Computed values

Calculations on tetragonal GaAlN2 in P-4m2 (+0.8% biaxial strain in the (001) plane) with r²SCAN yield a volume of 11.0 Å³/atom. With r²SCAN, we obtain for trigonal CsLiZnO2 in P3m1 a formation energy of -1.58 eV/atom. Calculations on rhombohedral Sc3GaAlN5 in R3m with PET-OMat-S (machine-learned potential) yield a shear modulus (Hill average) of 58.92 GPa, a Young's modulus (Hill average) of 155.7 GPa, an elastic constant C11 of 246.5 GPa, an elastic constant C12 of 97.81 GPa, an elastic constant C13 of 82.10 GPa and an elastic constant C33 of 295.0 GPa. Calculations on RbMgSb in P4/nmm with r²SCAN yield a lattice constant a of 4.889 Å, a lattice constant c of 8.570 Å, a density of 3.754 g/cm³, a mean distance to the nearest neighbour of 3.198 Å and a mean distance from Rb to its 9 nearest neighbours of 3.823 Å. With r²SCAN, we obtain for In4NP2As in Cm a mean distance from P to its 4 nearest neighbours of 2.554 Å. Calculations on monoclinic C2H3CuClN in P21/m with HSE06+D3(BJ) yield a theoretical smallest direct gap of 4.163 eV. Calculations on tetragonal La2Zn2AsSbO2 in P4mm (+1.6% biaxial strain in the (001) plane) with HSE yield a volume of 20.7 Å³/atom. With rigid-ion Morse (force field), we obtain for hexagonal Al2O3 in P63/mmc (at 12 GPa) a volume of 8.4 Å³/atom. As measured, Al2O3 (R-3c) at ambient pressure has a volume of 8.47 Å³/atom (diffraction). Calculations on orthorhombic Tl3H2Cl in Immm (at 1.5 GPa) with r²SCAN yield a density of states within about 0.2 eV of the Fermi level of 0.235 states/eV per atom. Calculations on tetragonal Mg2YSnN in P4/mmm with GGA-PBEsol yield a lowest optical phonon at the zone centre (negative if imaginary) of 106.7 cm⁻¹. Calculations on B3N2P in Imm2 (+3.6% biaxial strain in the (100) plane) with r2SCANh yield a theoretical band gap of 1.07 eV. Calculations on hexagonal Tl2Ag2SeTe in P-6m2 with AM05 (remark: without LO-TO splitting) yield a highest zone-center phonon frequency of 174 cm-1. With PET-MAD-S 1.6 (machine-learned potential), we obtain for rhombohedral Cd3HgZn3S7 in R3m a lowest optical phonon at the zone centre (negative if imaginary) of 19.19 cm⁻¹, a mean lattice thermal conductivity at 300 K of 1.874 W/(m K), a lattice thermal conductivity across the c axis at 300 K of 2.308 W/(m K), a lattice thermal conductivity along the c axis at 300 K of 1.006 W/(m K) and a mean lattice thermal conductivity at 300 K with a single isotope of each element of 1.910 W/(m K). Calculations on trigonal Mo2RhAl9 in P312 with PET-MAD-S 1.6 (machine-learned potential) yield a shear modulus (Hill average) of 73.11 GPa, a Young's modulus (Hill average) of 182.2 GPa, an elastic constant C11 of 190.2 GPa, an elastic constant C12 of 79.13 GPa, an elastic constant C13 of 70.13 GPa and an elastic constant C33 of 264.1 GPa. Calculations on rhombohedral La3FeBi in R3m with HSE12s+SOC yield a volume of 29.3 Å³/atom. Calculations on rhombohedral RbInC2O6 in R-3 with SevenNet-0 (machine-learned potential) yield a formation energy of -1.65 eV/atom. With r²SCAN, we obtain for tetragonal Mg2ScCu3 in P4/mmm a density of 4.958 g/cm³, a mean distance to the nearest neighbour of 2.733 Å, a lattice constant a of 3.155 Å, a lattice constant c of 9.563 Å and a mean distance from the Cu site to its 14 nearest neighbours of 2.924 Å. With GGA-PBEsol, we obtain for tetragonal Cs2GeF2Cl4 in I4/mmm (at 2 GPa) (remark: without LO-TO splitting) a highest zone-center phonon frequency of 555 cm-1. Calculations on trigonal In3Ga3P4As2 in P3m1 with GGA-PBEsol (remark: without LO-TO splitting) yield a highest zone-center phonon frequency of 366 cm-1. Calculations on trigonal CaScCu2Si2 in P-3m1 with LAK yield a volume of 18.0 Å³/atom. With r²SCAN, we obtain for half-Heusler ZrPtSn (+3% uniaxial strain along [001]) (remark: without LO-TO splitting) a highest zone-center phonon frequency of 193 cm-1. Calculations on RbPN2 in Fd-3m with PBEsol0 yield a theoretical band gap of 5.01 eV. With r²SCAN, we obtain for orthorhombic Ba3CdO4 in Cmmm (remark: doubtful) a hole mass (harmonic mean over directions) of 0.881 m_e. Calculations on BaSrRhNiO6 in F-43m with PET-OMat-S (machine-learned potential) (remark: without LO-TO splitting) yield a highest zone-center phonon frequency of 670 cm-1.